crystal & space group & lab value & functional & result \\
\hline
cubic thallium monoiodide & - & zone-centre TO phonon = 52 cm⁻¹ (CsCl type) & r2SCAN+rVV10 & TO phonon wavenumber at the Brillouin zone centre 35.1 cm-1 \\
B2 IrY & #221 & a = 3.4 Å (diffraction) & HSE06+D3 & cell length a 3.356 Å \\